Ge2ZrSnO6 (space group P4/mmm) by HSE06@PBE -> calculated band-gap energy 2.89 eV
ScAlN2 (space group Pna21), biaxially strained by -0.75% in the (100) plane by SevenNet-0 (machine-learned potential) (remark: doubtful: it relaxed to a cell whose proportions differ from the given one's by over 8%) -> atomic volume 12.3 Å³ per atom
TiWO5 (space group Pmn21), lattice fixed to that of HfWO5 by GGA-PBE -> mean nearest-neighbour distance 1.830 Å, mean Ti-site bond distance (CN = 5) 2.036 Å
Al2WHfN4 (space group P3m1), lattice fixed to that of Cr2WHfN4 by GGA-PBEsol -> density of states N(E) averaged over approximately EF ± 0.4 eV 0.217 states/eV per atom
Zn2SiGeP4 (space group Pc) by MACE-MPA-0 (machine-learned potential) -> atomic volume 20.1 Å³ per atom
Al3P2As (space group Cc) by GGA-PBEsol -> calculated band-gap energy 1.38 eV
SrPbRu2O6 (space group Pmma), Pmma chemical order, 33% hetero-pairs by GGA-PBE -> ΔHf -1.36 eV atom⁻¹
Ti10Ge5Si (space group Amm2), biaxially strained by +1% in the (100) plane by GGA-PBE -> density of states N(E) averaged over approximately EF ± 0.4 eV 0.709 states/eV per atom
WMoO6 (space group P4mm), biaxially strained by -1% in the (001) plane by GGA-PBE -> ΔE vs. the undeformed cell 3.426 meV atom⁻¹, avg. in-plane stress (+ = tension) -3.637 GPa
MoSSe (space group P-3m1) by PBE+D3(BJ) -> atomic volume 18.6 Å³ per atom
BaSrTi2O6 (space group P4/mmm), uniaxial [001] strain of +0.75% by GGA-PBE -> mean transverse normal strain -0.185 %
KLaZr2O6 (space group Pmma), biaxially strained by +0.75% in the (001) plane by GGA-PBE (remark: doubtful) -> hole effective mass (harmonic mean over directions) 2.406 mₑ
WZr3SeTe7 (space group Pm) by rev-vdW-DF2 -> density of states N(E) averaged over approximately EF ± 0.4 eV 0.561 states/eV per atom
LaTaO2S2 (space group R-3m) by LDA (remark: doubtful) -> density of states N(E) averaged over approximately EF ± 0.2 eV 0.055 states/eV per atom
PdGe (space group P213) by PW91 -> density of states N(E) averaged over approximately EF ± 0.2 eV 0.304 states/eV per atom
MgZnO2 (space group C2) by GLLB-SC -> calculated minimum direct band gap 4.222 eV; vs experiment: MgZnO2 (alloy, P63mc): band gap = 4.5 eV (film)
BiSbO4 (space group Cmmm), biaxially strained by -0.8% in the (001) plane by GGA-PBEsol -> atomic volume 14.2 Å³ per atom; vs experiment: unstrained BiSbO4 (C2/c): volume = 12.86 Å³/atom (293 K, diffraction)
AlGaP2 (space group P3m1) by PBE+D3(BJ) -> conduction-band effective mass 0.36 mₑ
Lu2GaAlO6 (space group R3) by MACE-MPA-0 (machine-learned potential) -> B0 183 GPa
SrCa2F6 (space group I4/mmm), +2% biaxial strain in the (001) plane by r²SCAN+D3(BJ) -> conduction-band effective mass 0.58 mₑ
zinc-blende SiC, +2% [001] uniaxial strain, lateral dimensions fixed by MACE-MPA-0 (machine-learned potential) -> ΔE vs. the undeformed cell 4.440 meV atom⁻¹, uniaxial normal stress (compression negative) 6.720 GPa
YGaN2 (space group I41/amd) by GGA-PBEsol -> density ρ 6.325 g/cm^3, mean nearest-neighbour distance 2.045 Å, a-axis lattice constant 4.802 Å, unit cell dimension c 8.501 Å, mean Ga-site bond distance (CN = 6) 2.259 Å
Ni2NF (space group P-4m2) by GGA-PBEsol -> ΔHf -0.42 eV atom⁻¹
W3MoC4 (space group Imm2), +1.5% [100] uniaxial strain, lateral dimensions fixed by MACE-MPA-0 (machine-learned potential) -> ΔE vs. the undeformed cell 5.252 meV atom⁻¹, uniaxial normal stress (compression negative) 10.73 GPa